PBEsol run on Ag2CoAl (P4/mmm), at 6 GPa finished: calculated band gap = 0.00 eV
GW (G0W0@LDA) run on hexagonal diamond silicon (P6_3/mmc, #194), (10-10) plane strained biaxially by +1% finished: calculated band gap = 0.90 eV; vs experimental value: unstrained Si (4-layer polytype, P63/mmc): band gap = 1.2 eV (optical transmission)
HSE06@PBE run on germylene (P4_32_12, #96), strained +1.12% in shear between [100] and [001] finished: calculated band gap = 1.57 eV
r²SCAN+rVV10 run on LaScAl2O6 (I-42m, #121) finished: calculated band gap = 3.46 eV
r2SCAN run on Sr2TiSnO6 (Fm-3m, #225), at the lattice parameters of Sr2ZrSnO6 finished: calculated band gap = 3.04 eV
HSEsol run on ZrSnO4 (Cmmm, #65), at the lattice parameters of GeSnO4 finished: calculated band gap = 4.56 eV
HSE06@PBE run on HfWO5 (Pmn2_1, #31), pressure: 8 GPa finished: calculated band gap = 2.45 eV
PBE run on YAl3Te4 (I422, #97) finished: calculated band gap = 0.00 eV
r2SCAN run on Na2H6SnO6, two-dimensional crystal finished: calculated band gap = 4.73 eV
HSE06@PBE run on LiAuO (Fddd, #70), uniaxial [100] strain of -1.5% finished: calculated band gap = 1.41 eV
HSE06@PBE run on anti-Ruddlesden–Popper Ca4As2O finished: calculated band gap = 2.09 eV
PBEsol run on SrAlS2F (P4/mmm, #123) finished: calculated band gap = 0.15 eV
LDA run on rock-salt indium nitride (remark: doubtful: so small a gap may close between the k-points) finished: calculated band gap = 0.09 eV; vs experimental value: InN (phase not stated): band gap = 0.7 eV (typical value)
HSE06@PBE run on MgZn5S6 (Cm, #8) finished: calculated band gap = 3.32 eV
HSE06@PBE run on Ba2PbSn3O9 (P4/mmm, #123) finished: calculated band gap = 2.74 eV
LDA run on BiGaSeTe2, two-dimensional crystal, at the lattice parameters of BiSbSeTe2 finished: calculated band gap = 0.92 eV
PBE run on Ge3Si5C4 (Pm), at 15 GPa finished: calculated band gap = 0.00 eV
PBEsol run on Cd2Hg3ZnTe6 (P3m1, #156), P3m1 site ordering, fraction of unlike pairs = 10% finished: calculated band gap = 0.00 eV
r2SCAN run on InGaO3 (C2/m) finished: calculated band gap = 2.17 eV; vs experimental value: band gap = 3.3 eV (β-Ga2O3 type, approximate)
LDA run on GeSiN2O (Cc, #9), (100) plane strained biaxially by +1% finished: calculated band gap = 3.62 eV
HSEsol run on PTO (P4mm, #99), (001) plane strained biaxially by +3.6% (remark: doubtful: the k-points may have missed a band edge, or a crossing of bands) finished: calculated band gap = 2.73 eV
rSCAN run on Sr2CdWO6 (I4/m, #87), at the lattice parameters of Sr2MgWO6 finished: calculated band gap = 3.44 eV
rVV10 run on In2SeS (P-3m1, #164) finished: calculated band gap = 0.43 eV
PBEsol run on LiO4I, two-dimensional crystal finished: calculated band gap = 2.55 eV
PBE0@PBE run on tetragonal gamma-lithium aluminum oxide finished: calculated band gap = 7.21 eV
AM05 run on WMoN2 (P3m1), +1.5% biaxial strain in the (11-20) plane finished: calculated band gap = 0.00 eV
r2SCAN run on Al3PAsSb (Imm2, #44) finished: calculated band gap = 1.42 eV
HSE06 run on ZrHf2S6 (P-3m1, #164) finished: calculated band gap = 1.62 eV
r2SCAN run on AgCu2Sn (Pm, #6), uniaxial [001] strain of +3.6% finished: calculated band gap = 0.00 eV
PBEsol run on Ga2AlAs2Sb (I-4m2) finished: calculated band gap = 0.26 eV
r2SCAN run on InAl4Sb5 (Cm), on the lattice of InGa4Sb5 finished: calculated band gap = 1.37 eV
r²SCAN0 run on Sn2SSe (Pmn2_1, #31) finished: calculated band gap = 1.86 eV